Simulation summary

With hybrid DFT (HSE06), we obtain for BaHfS3 (Cmmm) a computed largest E_g near the Fermi energy of 1.634 eV and a computed energy gap between occupied and unoccupied states of 1.634 eV.
Calculations on BiNO4 (Aem2) with HSE06+D3(BJ) yield a computed largest E_g near the Fermi energy of 4.211 eV and a computed energy gap between occupied and unoccupied states of 4.211 eV.
Calculations on P incorporated on the S sublattice in ordered BeS0.5Se0.5 (P-4m2) (sublattice concentration 1/16) with r²SCAN+D4 yield a computed largest E_g near the Fermi energy of 2.308 eV and a computed energy gap between occupied and unoccupied states of 0.268 eV.
Calculations on a neutral S monovacancy (site 5 of 6) in ordered ZnS0.75Te0.25 (R3m) (cell size N_atoms = 48) with hybrid DFT (HSE06) yield a computed largest E_g near the Fermi energy of 0.844 eV and a computed energy gap between occupied and unoccupied states of 0.844 eV.
With HISS, we obtain for NiIn2GeO6 (R3) a computed largest E_g near the Fermi energy of 4.286 eV, a computed energy gap between occupied and unoccupied states of 4.286 eV and a largest single-site spin moment (m_max) of 1.773 μB.
Calculations on the neutral Zn self-interstitial in 2H-zinc sulfide (cell size N_atoms = 36) with HSE06@PBE yield a computed largest E_g near the Fermi energy of 1.829 eV and a computed energy gap between occupied and unoccupied states of 1.575 eV. In experiments on undoped ZnS (2H, P63mc), the band gap is 3.91 eV (2 K, gap at Gamma).
With DFT (r2SCAN), we obtain for Sc incorporated on the vanadium sublattice in MgV2O6 (magnesium metavanadate) (C2/m) (sublattice concentration 1/6) a computed largest E_g near the Fermi energy of 1.423 eV and a computed energy gap between occupied and unoccupied states of 1.179 eV.
Calculations on a neutral I monovacancy in Ba2H3I (P-3m1) (cell size N_atoms = 24) with r²SCAN0 (remark: doubtful: a hybrid seldom loses a moment, so this one has probably kept a false state from its start) yield a computed largest E_g near the Fermi energy of 1.857 eV, a computed energy gap between occupied and unoccupied states of 0.000 eV, a total spin magnetic moment of the cell of 0.000 μB and a largest single-site spin moment (m_max) of 0.000 μB.
Calculations on wurtzite MgSe (P63mc) with GW (G₀W₀@r²SCAN) yield a computed largest E_g near the Fermi energy of 4.315 eV and a computed energy gap between occupied and unoccupied states of 4.315 eV. When MgSe (zinc blende, F-43m) is measured, the band gap is 4.05 eV (300 K).
Calculations on Cu incorporated on the Hg sublattice in CdHg2S3 (Cmc21) (sublattice concentration 1/12) with hybrid DFT (HSE06) yield a computed largest E_g near the Fermi energy of 0.387 eV, a computed energy gap between occupied and unoccupied states of 0.352 eV and a largest single-site spin moment (m_max) of 0.506 μB.
Calculations on La3SeO3 (R-3) with hybrid DFT (HSE06) yield a computed largest E_g near the Fermi energy of 2.700 eV and a computed energy gap between occupied and unoccupied states of 0.727 eV.
Calculations on C incorporated on the P sublattice (site 3 of 3) in ordered In0.2Al0.8P0.6Sb0.4 (Cm) (sublattice concentration 1/9) with N12 yield a computed largest E_g near the Fermi energy of 0.481 eV and a computed energy gap between occupied and unoccupied states of 0.000 eV.
Calculations on a neutral Ge monovacancy in CdZnGeO4 (I212121) (cell size N_atoms = 28) with DFT-PBEsol (remark: doubtful) yield a computed largest E_g near the Fermi energy of 0.893 eV.
With GW (G₀W₀@r²SCAN), we obtain for Cu3PS4 (I-42m) a computed largest E_g near the Fermi energy of 1.806 eV and a computed energy gap between occupied and unoccupied states of 1.806 eV.
With hybrid DFT (HSE06), we obtain for Cu incorporated on the Zn sublattice (next to 4 Te) in HgZn2STe2 (P3m1) (sublattice concentration 1/8) a computed largest E_g near the Fermi energy of 0.484 eV and a computed energy gap between occupied and unoccupied states of 0.000 eV.
Calculations on a neutral Se interstitial in Mo4SSe6Te (P3m1) (48-atom cell) with sX-LDA (remark: doubtful: the cells may differ in a second way, such as a distortion that only some of them made, so their differences needn't come from the stated change) yield a computed largest E_g near the Fermi energy of 0.220 eV and a computed energy gap between occupied and unoccupied states of 0.220 eV.
Calculations on Ag3SbF12 (P-1) with M06-SX yield a computed largest E_g near the Fermi energy of 1.693 eV and a computed energy gap between occupied and unoccupied states of 0.100 eV.
Calculations on I incorporated on the Se sublattice in ordered GeS1.5Se0.5 (Cm) (I doping level: 16.7%) with HSE06+D3(BJ) (remark: doubtful: it relaxed to a cell whose proportions differ from the given one's by over 8%) yield a computed largest E_g near the Fermi energy of 1.636 eV, a computed energy gap between occupied and unoccupied states of 0.493 eV, a total spin magnetic moment of the cell of 1 μB and a largest single-site spin moment (m_max) of 0.122 μB.
With r²SCAN0, we obtain for N incorporated on the As sublattice in B4PAsSb2 (Pmm2) (sublattice concentration 1/8) a computed largest E_g near the Fermi energy of 1.622 eV and a computed energy gap between occupied and unoccupied states of 1.622 eV.
With DFT (r2SCAN), we obtain for a neutral O vacancy (site 5 of 8) in Sc2GeO5 (C2/c) (48-atom cell) a computed largest E_g near the Fermi energy of 3.577 eV and a computed energy gap between occupied and unoccupied states of 3.577 eV.
Calculations on ordered ZnSe0.2Te0.8 (Cm) with HSE12s yield a computed largest E_g near the Fermi energy of 2.255 eV and a computed energy gap between occupied and unoccupied states of 2.255 eV.
With hybrid DFT (HSE06), we obtain for BeP2 (P41212) a computed largest E_g near the Fermi energy of 2.105 eV and a computed energy gap between occupied and unoccupied states of 2.105 eV.
Calculations on a neutral Zn antisite on the Cd site in CdZn2S3 (Imm2) (cell size N_atoms = 30) with DFT (r2SCAN) yield a computed largest E_g near the Fermi energy of 2.173 eV and a computed energy gap between occupied and unoccupied states of 2.173 eV.
Calculations on RbFeS2 (C2/m) with N12-SX yield a computed largest E_g near the Fermi energy of 2.100 eV, a computed energy gap between occupied and unoccupied states of 2.100 eV and a largest single-site spin moment (m_max) of 3.052 μB. In the lab, RbFeS2 (C2/c) shows an ordered moment of 1.83 μB (for Fe, ordered moment quoted from Bronger and co-workers).